DFT results

We ran PBEsol, at 300 K with vibrations, on the crystal relaxed again in that on zinc blende aluminum phosphide (F-43m, #216) and found that its volume is 20.6 Å³ per atom.
We ran revPBE+D3 on scheelite-type potassium periodate and found that its volume is 18.1 Å³ per atom. Experimentally, it has a volume of 17.49 Å³/atom (diffraction).
When potassium hydroxide (P2_1/c, #14) is calculated with PET-OMat (a learned potential that was trained on PBE), at its own relaxed structure and not DFT's, the volume is 14.3 Å³ per atom. In the lab, it shows a volume of 14.04 Å³/atom (diffraction).
When Tl3PS4 (Pnma) is calculated with optB88-vdW, the volume is 27.4 Å³ per atom. In experiments on Tl3PS4 (Pnma), the volume is 26.53 Å³/atom (diffraction).
When EuAuSb (P63/mmc) is calculated with r²SCAN, the volume is 26.9 Å³ per atom. Measurements on it find a volume of 26.70 Å³/atom (diffraction).
We ran RPBE on potassium lead chloride (P2_1/c, #14) and found that its volume is 36.9 Å³ per atom. In the lab, it shows a volume of 27.44 Å³/atom (diffraction).
When wurtzite-derived Zn2PN3 is calculated with SCAN, the volume is 10.4 Å³ per atom.
We ran SCAN on chromium(III) sulfate (R-3, #148) and found that its volume is 12.3 Å³ per atom. Experimentally, it has a volume of 12.30 Å³/atom (diffraction).
When claudetite (arsenic trioxide) (P2_1/c, #14) is calculated with HSE, the volume is 18.3 Å³ per atom. Measurements on it find a volume of 15.30 Å³/atom (diffraction).
We ran BLYP on copper(I) thiocyanate (Pbca, #61) and found that its volume is 18.1 Å³ per atom. When it is measured, the volume is 16.53 Å³/atom (diffraction).
We ran optB88-vdW on kagome Fe3Sn2 and found that its volume is 16.2 Å³ per atom.
When B19 TiPt (Pmma, #51) is calculated with HSEsol, the volume is 15.0 Å³ per atom. As measured, TiPt (Pm-3m) has a volume of 16.26 Å³/atom (diffraction).
When Pb3(B3O7)(NO3) (Pnma, #62) is calculated with HSE, the volume is 14.0 Å³ per atom. Experimentally, it has a volume of 13.46 Å³/atom (293 K, diffraction).
When berthierite (FeSb2S4) (Pnma) is calculated with rVV10, the volume is 20.8 Å³ per atom. When it is measured, the volume is 21.77 Å³/atom (diffraction).
When ZrSnS3 (Pnma, #62) is calculated with B3LYP (remark: it relaxed far from the starting structure), the volume is 28.7 Å³ per atom. In the lab, it shows a volume of 23.63 Å³/atom (295 K, diffraction).
When Zr5Ge3 (P6_3/mcm, #193) is calculated with r2SCAN-L, the volume is 19.9 Å³ per atom.